DFT-PBEsol gives the Fe-Co-Pt-Ni compound FeCoPt₄Ni₂ in No. 47 (SL with (m, n) = (1, 1)) an electronic density of states near the Fermi level (within about 0.4 eV) of 1.171 states/eV per atom, a spin polarization near the Fermi level of -31.63 % and a maximum local spin moment of 2.968 μ_B.
DFT-PBEsol gives beta-SrSi2 in I41/amd an electronic density of states near the Fermi level (within about 0.4 eV) of 0.278 states/eV per atom.
DFT-PBE gives GeSnO4 in P21/m a conduction-band effective mass of 0.23 m₀.
DFT-r2SCAN predicts that Li₂Cu₂TiS₄ (lithium copper titanium sulfide) in No. 8 (SL with (m, n) = (2, 2)) has a conduction-band effective mass of 1.46 m₀.
DFT-PBE gives Cd₂ZnS₂Te in No. 44 (remark: doubtful) a direction-averaged hole mass mh (harmonic mean) of 0.197 m₀.
PET-OMat-S (machine-learned potential) predicts that AgYTe₂ (silver yttrium telluride) in No. 122 has a volume of 37.6 Å³/atom.
MACE-MPA-0 (machine-learned potential) gives Cu₄O₂SeS in No. 3 (SL with (m, n) = (1, 1)) (remark: doubtful) a modulus of rigidity (Hill average) of 10.09 GPa, an isotropic Young's modulus in the Voigt–Reuss–Hill (VRH) scheme of 29.11 GPa, a Poisson's ratio (Hill) of 0.443, a polycrystalline longitudinal sound velocity of 4.189 km s⁻¹, a S-wave velocity of the polycrystalline material of 1.339 km s⁻¹ and a θD from the mean sound velocity of 185.5 K.
rVV10 gives an isolated sheet of gallium monoselenide (bilayer, 180° twist, Se on top of Se) an electron affinity χ of 4.21 eV.
DFT-PBE gives ordered Ga₀.₅Al₀.₅Sb in No. 160 a calculated band-gap energy of 0.21 eV.
PET-OMat-S (machine-learned potential) gives CoCu in P4/mmm (1 + 1 superlattice) a modulus of rigidity (Hill average) of 51.53 GPa, an isotropic Young's modulus in the Voigt–Reuss–Hill (VRH) scheme of 140.5 GPa, a Poisson's ratio (Hill) of 0.363, a polycrystalline longitudinal sound velocity of 5.185 km s⁻¹, a S-wave velocity of the polycrystalline material of 2.404 km s⁻¹ and a θD from the mean sound velocity of 358.1 K.
DFT-r2SCAN predicts that SnPbCSi in No. 25 (SL with (m, n) = (1, 1)) has an electronic density of states near the Fermi level (within about 0.4 eV) of 0.194 states/eV per atom.
DFT-r2SCAN gives ordered InSb₀.₇₅P₀.₂₅ in No. 215 a ΔHf of -0.24 eV per atom.
RPBE predicts that Ni in Fm-3m has an electronic density of states near the Fermi level (within about 0.4 eV) of 1.499 states/eV per atom, a spin polarization near the Fermi level of -71.22 % and a maximum local spin moment of 0.639 μ_B. Experimentally, it has an ordered moment of 0.6 μB (fcc, for Ni, 0 K, neutron diffraction).
PET-MAD-S 1.6 (machine-learned potential) predicts that B3 zinc monoxide has a volume of 11.8 Å³/atom. As measured, ZnO (P63mc) has a volume of 11.90 Å³/atom (293 K, diffraction).
DFT (LDA) predicts that Ta3Sb in Pm-3n has a volume of 17.7 Å³/atom. In the lab, it shows a volume of 18.24 Å³/atom (diffraction).
DFT-PBEsol predicts that HfZrVN₃ (hafnium zirconium vanadium nitride) in No. 156 (remark: doubtful: it includes the strain energy of another functional's geometry) has a ΔHf of -1.66 eV per atom.
DFT-PBEsol gives ordered LiTa₀.₅Nb₀.₅O₃ in No. 146 a volume of 10.5 Å³/atom.
DFT-PBEsol predicts that the Ir-Pt compound IrPt in No. 166 (SL with (m, n) = (2, 2)) has an electronic density of states near the Fermi level (within about 0.4 eV) of 1.186 states/eV per atom, an isotropically averaged Drude plasma energy of 7.954 eV, a free-carrier plasma energy in the ab plane of 8.324 eV, a Drude ħω_p (c-axis component) of 7.155 eV, an orientation-averaged ρλ product of 4.510 10⁻¹⁶ Ω m² and an ab-plane ρ × λ of 4.031 10⁻¹⁶ Ω m².
PBE+D3(BJ) gives an isolated sheet of tantalum disulphide (parallel-stacked bilayer, S on top of S) an electronic density of states near the Fermi level (within about 0.2 eV) of 0.488 states/eV per atom and a bilayer binding energy of 0.382 J/m2.
PBE+D3(BJ) predicts that an isolated sheet of BiSbSe₃ (2L, θ = 0°, Se aligned over a deeper Se atom) has a unit cell dimension a of 4.068 Å, a mean distance to the closest neighbouring atom of 2.859 Å, a vertical distance between the top and bottom atoms of 16.43 Å and an interlayer separation d (center to center) of 9.478 Å.
rSCAN gives Ta₂Nb₂CN₂ in No. 119 (SL with (m, n) = (1, 1)) (remark: doubtful: it includes the strain energy of another functional's geometry) a ΔHf of -0.98 eV per atom.
DFT-PBEsol predicts that ordered Ta₀.₅Nb₀.₅N in No. 25 has a ΔHf of -1.37 eV per atom.
MACE-MPA-0 (machine-learned potential) gives Cd₂SeSO₈ in No. 12 (SL with (m, n) = (2, 2)) a K0 of 51 GPa.
DFT-PBEsol predicts that NaMgAs (sodium magnesium arsenide) in No. 129 has a unit cell dimension a of 4.376 Å, a unit-cell edge length c of 7.119 Å, a mass per unit volume of 2.978 g/cc, a mean distance to the closest neighbouring atom of 2.775 Å and an avg. distance from As to its 9 NNs of 2.974 Å. When NaMgAs (P4/nmm) is measured, a = 4.422 Å.
DFT (LDA) gives a sheet of GeBiSbSe4 (two layers, turned 180°, Se over Bi) an electronic density of states near the Fermi level (within about 0.2 eV) of 0.112 states/eV per atom.
SevenNet-0 (machine-learned potential) gives the Ti-Ru-Al compound TiRu₂Al in No. 123 a volume of 14.2 Å³/atom.
revPBE predicts that a sheet of WS2 has an electron affinity χ of 3.66 eV.
DFT-r2SCAN gives ordered HfTa₀.₅Nb₀.₅CN in No. 160 (SL with (m, n) = (1, 1)) an electronic density of states near the Fermi level (within about 0.4 eV) of 0.297 states/eV per atom.
DFT-r2SCAN predicts that the Co-Pd-Ni compound CoPd₂Ni₂ in No. 160 has a total magnetic moment per atom of 0.81 μ_B/atom.
DFT-r2SCAN predicts that Ti2SiGe in Pmmm has an electronic density of states near the Fermi level (within about 0.4 eV) of 0.571 states/eV per atom.
SevenNet-l3i5+D3(BJ) (machine-learned potential) predicts that AgYF₄ (silver yttrium fluoride) in No. 166 has a volume of 15.1 Å³/atom.
DFT-r2SCAN predicts that the Co-Ni-Cu compound CoNiCu₂ in No. 156 has a total magnetic moment per atom of 0.62 μ_B/atom.